r2SCAN+U gives Na2LiCrCl6 (R3) an effective mass of electrons in the (001) plane of 7.4 m0 and an electron effective mass along [001] of 3.3 m0.
DFT-r2SCAN gives SrPdP (P-6m2) a palladium 4d occupation number per atom of 9.4, an occupied Pd 4d band center relative to the Fermi level of -3.17 eV, a phosphorus 3p occupation number per atom of 4.2 and an occupied P 3p band center relative to the Fermi level of -2.71 eV.
DFT-r2SCAN predicts that theta-TaN (P-6m2) has a shear modulus of elasticity of 258 GPa, a Young's modulus of 625 GPa, a Poisson ratio of 0.21, a crystal density of 15 g/cc, a modulus of hydrostatic compression of 361 GPa and a universal elastic anisotropy index of 0.10. Experimentally, it has a bulk modulus of 369 GPa (powder, synchrotron XRD in a diamond anvil cell to 41 GPa). Experimentally, TaN (hcp) has a Young's modulus of 575.6 GPa. Experimentally, TaN (phase not stated) has a density of 13800 kg/m³.
r2SCAN+rVV10 predicts that LiTc2Br8 (P1) has an atomic volume of 26.6 Å^3/atom.